Simulation summary

crystal & space group & system & experiment & method & remark & result \\
\hline
CuGdLaO4 & I4mm & - & - & HSE & - & magnetic moment 1.00 μB per atom \\
Sn5SiGe6 & P31m & (0001) biaxial strain, ε = -1% & - & r²SCAN & - & average volume per atom 26.9 Å³/atom \\
Pb2CaSb2 & I4/mmm & under an applied pressure of 4 GPa & - & GGA-PBEsol & - & a 4.337 angstrom; c-axis lattice parameter 15.45 angstrom; mass density 7.975 g/cm^3; mean nearest-neighbour distance 3.023 angstrom; average distance from the Pb site to its 8 nearest neighbors 3.173 angstrom \\
VN & P63mc & - & - & GGA-PBE & - & electronic density of states near the Fermi level (within about 0.2 eV) 0.506 states/eV per atom; mean Fermi velocity ⟨vF⟩ 2.179 10⁵ m/s; relative total energy (P63/mmc phase taken as zero) 284.8 meV atom⁻¹ \\
FeNi & R-3m & -1% strain applied along the [11-20] axis & - & MACE-MPA-0 (machine-learned potential) & - & strain energy per atom 0.633 meV atom⁻¹; uniaxial stress σ (positive in tension) -1.810 GPa \\
BSbO4 & P6422 & - & - & GGA-PBEsol & - & average volume per atom 14.6 Å³/atom \\
Al6Cu2Rh & C2/m & +1% strain applied along the [100] axis & - & GGA-PBE & - & maximum first-shell bond length around aluminum 3.055 angstrom; mean transverse strain ε_trans -0.291 % \\
FeCoF5 & P21/c & - & - & PBE+U & - & a 5.303 angstrom; unit-cell edge length b 9.880 angstrom; c-axis lattice parameter 7.655 angstrom; lattice parameter β (conventional cell) 107.3 deg \\
Al2ZnO4 & Fd-3m & cell parameters taken from ZnGa2O4 & - & GGA-PBEsol & - & mean nearest-neighbour distance 1.978 angstrom; average distance from the Al site to its 6 nearest neighbors 1.971 angstrom \\
Ti3ZrSi4 & Cmc21 & - & - & MACE-MPA-0 (machine-learned potential) & without LO-TO splitting & maximum zone-center phonon frequency (no LO-TO splitting) 438 cm^-1 \\
HfPbO2S & P4/mmm & - & - & GGA-PBE & doubtful & directionally averaged hole effective mass (harmonic mean) 1.912 m_0 \\
PbMgS2 & Pmmn & +1% strain applied along the [100] axis & - & GGA-PBEsol & without LO-TO splitting & maximum zone-center phonon frequency (no LO-TO splitting) 269 cm^-1 \\
AlW6Si & Pm-3 & - & - & GGA-PBE & - & E_form -0.06 eV atom⁻¹ \\
Sn3HfO8 & P2/m & - & - & SCAN & - & conduction-band effective mass 0.25 m_0 \\
m-ZrO2 & - & - & formation enthalpy -261.5 kcal/mol, or -3.78 eV/atom (monoclinic, 298 K) & r²SCAN & doubtful: it includes the strain energy of another functional's geometry & E_form -3.74 eV atom⁻¹ \\
Zr3TiO8 & C222 & -1.5% biaxial strain in the (100) plane & - & GGA-PBEsol & - & a 5.672 angstrom; unit-cell edge length b 10.27 angstrom; c-axis lattice parameter 5.494 angstrom; mass density 4.665 g/cm^3; mean nearest-neighbour distance 2.004 angstrom; distance from titanium to the closest atom in its first coordination shell 1.955 angstrom \\
LuYO3 & P63/mmc & - & - & r²SCAN+rVV10 & - & average volume per atom 14.6 Å³/atom \\
Hg2MnS3 & I-4m2 & - & - & GGA-PBEsol & - & average volume per atom 23.3 Å³/atom \\
hcp Ag & P63/mmc & -1% biaxial strain in the (0001) plane & - & GGA-PBE & doubtful & strain energy per atom 2.104 meV atom⁻¹ \\
Tl2CaSi2 & P4mm & (110) biaxial strain, ε = +1% & - & GGA-PBEsol & - & a 4.494 angstrom; c-axis lattice parameter 7.165 angstrom; mass density 5.796 g/cm^3; mean nearest-neighbour distance 2.842 angstrom; distance from silicon to the closest atom in its first coordination shell 2.751 angstrom; maximum first-shell bond length around silicon 3.268 angstrom \\
ThOs2B2 & Fddd & +1.5% biaxial strain in the (010) plane, other dimensions held & - & SevenNet-l3i5 (machine-learned potential) & - & minimum optical phonon frequency ω_min at the Γ point (imaginary modes negative) 44.33 cm^-1 \\
YGa3In2N6 & P3m1 & (0001) biaxial strain, ε = +1.5% & - & PET-MAD-S 1.6+D3(BJ) (machine-learned potential) & - & average volume per atom 14.0 Å³/atom \\
Al2NP & P3m1 & (0001) biaxial strain, ε = -2.4% & - & GGA-PBE & - & minimum optical phonon frequency ω_min at the Γ point (imaginary modes negative) 141.9 cm^-1 \\
GeSi2O6 & C222 & - & - & LDA & - & calculated smallest valence-to-conduction band gap at the same k-point 4.674 eV \\
Mg2MoAs2F & P-6m2 & - & - & PET-MAD-S 1.6 (machine-learned potential) & - & E_form -1.02 eV atom⁻¹ \\
TaSi2CGe2 & P3m1 & (0001) biaxial strain, ε = -3% & - & GGA-PBE & - & average volume per atom 17.2 Å³/atom \\
Ge3Pb5O8 & Imm2 & - & - & vdW-DF-C09 & - & directionally averaged hole effective mass (harmonic mean) 3.354 m_0 \\
Si7C4Ge3 & R3m & at 3 GPa & - & LDA & - & average volume per atom 13.3 Å³/atom \\
FeCoNi & P3m1 & - & FeCoNi (alloy, Fm-3m): Poisson's ratio 0.34 (isotropic average from single-crystal sound velocities) & EAM (force field) & - & elastic modulus C44 49.00 GPa; Voigt-Reuss-Hill Poisson ratio ν_VRH 0.340; longitudinal acoustic velocity (polycrystalline average) 5.180 km s⁻¹; speed of sound (shear waves, polycrystal) 2.548 km s⁻¹; θD^el 381.1 K \\
ScAuCl4 & C2/m & - & - & PBE+D3(BJ) & - & E_form -1.40 eV atom⁻¹ \\
AuGaSSe & - & sheet & - & PBE+D4 & - & electronic density of states near the Fermi level (within about 0.2 eV) 0.655 states/eV per atom \\
AlInZn2O5 & P63/mmc & - & - & r²SCAN & - & E_form -2.14 eV atom⁻¹ \\